Simulation summary

Task: estimate the r2SCAN meta-GGA result for Mo3FeS4 (space group P-1).
Answer: magnetic moment 0.50 μ_B/atom

Task: estimate the HSE06 hybrid DFT result for the (11-20) facet of Cr2Ti2CN3 (space group R-3m) (5.9 Å film).
Answer: magnetic moment 0.63 μ_B/atom

Q: What does DFT (PBEsol) give for a thin (110)-oriented layer of ZnIr4Fe (about 8 Å thick) (remark: not the ground state)?
A: The magnetic moment is 0.40 μ_B/atom.

Task: estimate the DFT-LDA result for U2BiN2 (space group I4/mmm).
Answer: magnetic moment 0.60 μ_B/atom

Q: What does DFT-LDA give for NiCo3Pt (space group Cm)?
A: The magnetic moment is 1.17 μ_B/atom.

Task: estimate the r2SCAN meta-GGA result for the (100) facet of Fe2B (space group I4/mcm) (10.0 Å film).
Answer: magnetic moment 1.59 μ_B/atom

Q: What does r2SCAN meta-GGA give for the (11-20) facet of PrKS2 (space group R-3m) (4.1 Å film)?
A: The magnetic moment is 0.50 μ_B/atom.

Q: What does r2SCAN meta-GGA give for LiFeO2 (space group Cmcm)?
A: The magnetic moment is 1.25 μ_B/atom.

Q: What does DFT (PBEsol) give for Gd4RbCs3Se8 (space group R-3m)?
A: The magnetic moment is 1.75 μ_B/atom.

Q: What does DFT (PBEsol) give for the (110) facet of Fe2Sc3Mg (space group P4/mmm) (6.6 Å film)?
A: The magnetic moment is 0.32 μ_B/atom.

Q: What does rVV10 give for a nanosheet of CoTeMoO6 (space group P21212) (2 layers) (remark: not the ground state)?
A: The magnetic moment is 0.33 μ_B/atom.

Task: estimate the r2SCAN meta-GGA result for the (11-20) facet of CuNi2Co (space group R-3m) (3.7 Å film).
Answer: magnetic moment 0.90 μ_B/atom

Q: What does HISS give for the (11-20) facet of Co2Ir (space group P-6m2) (6.5 Å film) (remark: not the ground state; doubtful: the run may have ended in a false, metastable or unconverged electronic or spin state)?
A: The magnetic moment is 1.56 μ_B/atom.

Q: What does HSE06 hybrid DFT give for the (001) facet of GaMnGe (space group I4/mmm) (11.5 Å film)?
A: The magnetic moment is 1.26 μ_B/atom.

Task: estimate the HSE06 hybrid DFT result for Fe3Co2Pt4Ni (space group Pmm2).
Answer: magnetic moment 1.61 μ_B/atom

Measurements on MnNiSb (F-43m) find a saturation moment per atom of 1.34 μB (polycrystal, 5 K, SQUID magnetometry).
Task: estimate the DFT-LDA result for half-Heusler MnNiSb.
Answer: magnetic moment 1.33 μ_B/atom